Compound, Space group, Case, Method, Average volume per atom [Å³ per atom], lab value
ScZrZn6, P-6m2, -, PBEsol, 16, -
CuAu-type CuInS₂, -, (100) in-plane biaxial strain of +2%, BEEF-vdW, 23, unstrained CuInS2 (I-42d): volume 21.20 Å³/atom (diffraction)
tetragonal NbCo, "P4/mmm, no. 123", -, MACE-MPA-0 (machine-learned potential), 14, -
orthorhombic Zr₃NiO, "Cmcm, no. 63", (001) in-plane biaxial strain of +2%, vdW-DF2, 18, -
tetragonal NbPd, "P4/mmm, no. 123", -, LDA, 16, -
wurtzite MgTe, -, uniaxial strain ε = -3% along [11-20], PBEsol, 33, unstrained MgTe (P63mc): volume 32.42 Å³/atom (diffraction)
rhombohedral LaH₂Br, "R-3m, no. 166", at 4.5 GPa, rVV10, 17, -
rhombohedral ordered Cd₀.₄Zn₀.₆O, "R3m, no. 160", -, HSE06, 14, -
In3Al2P4Sb, R3m, +1.5% biaxial strain in the (0001) plane, PET-OMAD-S (machine-learned potential), 25, -
trigonal BaAlAs₂O₈, "P-3m1, no. 164", -, HSE06, 15, -
La2AgCu, Amm2, -, LDA, 25, -
orthorhombic ordered AlP₀.₇₅As₀.₂₅, "Amm2, no. 38", -, optPBE-vdW, 22, -
monoclinic ordered CaOBr₀.₅Cl₀.₅, "C2/m, no. 12", -, HSE06+D3(BJ), 20, -
cubic Zn₄N, "Pm-3m, no. 221", -, r2SCAN+rVV10, 14, -
CoAg3Zn4, P4/mmm, -, r2SCAN, 14, -
tetragonal CaIrPtSi₂, "I-4m2, no. 119", -, optB86b-vdW, 17, -
rhombohedral HfSe₂, "R-3m, no. 166", at 2 GPa, r2SCAN+D3(BJ), 24, -
trigonal LiInTe₂, "P-3m1, no. 164", uniaxial strain ε = -0.75% along [11-20], MS1, 27, -
Al6Si5, R-3c, -, r2SCAN+rVV10, 19, -
orthorhombic YSn, "Cmcm, no. 63", -, LDA, 26, -
tetragonal SrNiC, "P4₂/mmc, no. 131", -, vdW-DF-cx, 18, -
tetragonal Nb₄Ir₄Ga₂BiSb, "I-4, no. 82", -, mBEEF, 19, -
orthorhombic BeHg₄STe₄, "Imm2, no. 44", -, PET-OMat-S (machine-learned potential), 31, -
monoclinic ordered Zn₀.₅Cd₀.₅HOF, "Pm, no. 6", -, SevenNet-0 (machine-learned potential), 11, -
B19 MoRh, Pmma, -, WC, 14, -
SrZnAsF, P4/nmm, -, PET-OMAD-S (machine-learned potential), 19, -
Mg2SiO4, Cmc21, at 5 GPa, PET-MAD-S 1.6 (machine-learned potential), 8, "Mg2SiO4 (Pnma) at ambient pressure: volume 10.37 Å³/atom (295 K, diffraction)"
hexagonal Ti₃Ir₂NiAl₃, "P-62m, no. 189", -, r2SCAN+rVV10, 15, -
monoclinic Sc₄SbTe₄, "C2/m, no. 12", uniaxial strain ε = -1% along [001], r2SCAN, 28, -
trigonal TaTiSi₂C₄, "P3m1, no. 156", -, PBEsol, 12, -
orthorhombic V₂HfWS₈, "Pmm2, no. 25", -, HSE06+D3(BJ), 18, -
cubic TaAgCu₄, "F-43m, no. 216", -, LDA, 13, -